Ag2ZnSiO4 in Pc (+1% [001] uniaxial strain) was studied in WC, where its volume equals 12.8 Å³ per atom. Experiment gives unstrained Ag2ZnSiO4 (Pc) a volume of 12.98 Å³/atom (diffraction).